Calculated properties

AlGaAu2Ca, (100)-cut slab, t ≈ 8 Å, outermost Al atoms replaced with In by MS-B86bl => calculated bandgap 0.00 eV
Cd2Hg2SeTe2S in Cm by PBEsol => calculated bandgap 0.00 eV
Mn2SnF6 in P-31m, (11-20) surface, 8.3 Å film by r2SCAN+rVV10 => calculated bandgap 2.96 eV
Al2Ga3N3P2(11-20) surface in R3m, thickness t = 6.8 Å by PBEsol => calculated bandgap 0.99 eV
Al2CoY, (001)-cut slab, t ≈ 14 Å, outermost Al atoms replaced with Si by HSE06 => calculated bandgap 0.00 eV
InCo8(001) surface in I4/mmm, thickness t = 5.3 Å by HSE06 => calculated bandgap 0.00 eV
PbCdAsP(010) surface in Cc, thickness t = 8.6 Å by WC => calculated bandgap 0.50 eV
Pt2YMg, (110)-cut slab, t ≈ 7 Å, outermost Mg atoms replaced with Cd by HSE03+SOC => calculated bandgap 0.00 eV
Ru5Mn3Ta4Hf4 in P-43m by PBEsol => calculated bandgap 0.00 eV
Y4Sb3Bi in Pm-3m by LAK => calculated bandgap 0.00 eV
SnLaO(100) surface in P4/nmm, thickness t = 4.0 Å by r2SCAN => calculated bandgap 0.00 eV
Ga2In3PAs4(010) surface in Cm, thickness t = 4.2 Å by HSE06 => calculated bandgap 2.27 eV
W4Ti3HfAs8 in Cm by r2SCAN => calculated bandgap 0.00 eV
NiPdCo4(010) surface in Amm2, thickness t = 3.8 Å by PBEsol+DMFT => calculated bandgap 0.00 eV
CrLiRb2I6(10-10) surface in P-3m1, thickness t = 13.6 Å by PBEsol => calculated bandgap 1.20 eV
GdSI in Pmmn, freestanding sheet, 2L by rVV10+SOC => calculated bandgap 1.15 eV
Ta3WMn2, (101) film, about 12 Å thick ({310} on the underlying cubic axes), with Co for the outermost Mn by HSE06 => calculated bandgap 0.00 eV
Ga2STe2(100) surface in Imm2, thickness t = 8.2 Å by HSE06 => calculated bandgap 2.35 eV
GaInS3 in Cmc2_1 by HSE06+D3(BJ) => calculated bandgap 2.81 eV; vs observed: GaInS3 (P61): band gap = 2.73 eV (imaging spectroscopic ellipsometry)
IrLi2Si3(10-10) surface in P6_3/mmc, thickness t = 8.6 Å by HSE06 => calculated bandgap 0.00 eV; vs observed: bulk IrLi2Si3 (phase not stated): band gap = 0 eV (a metal, no gap)
WMoCu4Se8 in I-4m2 by rev-vdW-DF2 => calculated bandgap 0.73 eV
NiRuW2, (100)-cut slab, ~8 Å thick ({110} of the parent tetragonal lattice), outermost Ni replaced by Co by HISS => calculated bandgap 0.00 eV
InZnHf4C2(11-20) surface in P-6m2, thickness t = 4.9 Å by HSE06 => calculated bandgap 0.00 eV
TiPtPdAu in I-4m2, (100) surface, 5.9 Å film by HSE06 => calculated bandgap 0.00 eV
W3Ta, (010)-cut slab, ~9 Å slab cut parallel to the {110} planes of the cubic parent structure by r2SCAN => calculated bandgap 0.00 eV
PdVS2(11-20) surface in P-6m2, thickness t = 9.2 Å by PBEsol+DMFT => calculated bandgap 0.00 eV
BiYLa(100) surface in P4/nmm, thickness t = 11.5 Å by HISS => calculated bandgap 0.00 eV
ZrTiPt2Si2 in R3m by HSE12s => calculated bandgap 1.60 eV
Ag3Zr2(100) surface in P4/nmm, thickness t = 5.2 Å by HSE06 => calculated bandgap 0.00 eV
Ni6Fe(10-11) surface in R-3, thickness t = 12.3 Å by PBEsol+DMFT => calculated bandgap 0.00 eV
In2Ti6O(111) surface in Fm-3m, thickness t = 19.1 Å by HISS => calculated bandgap 0.00 eV
L12 Pd3Fe in Pm-3m by PBEsol+DMFT => calculated bandgap 0.00 eV; vs observed: band gap = 0 eV (a metal, no gap)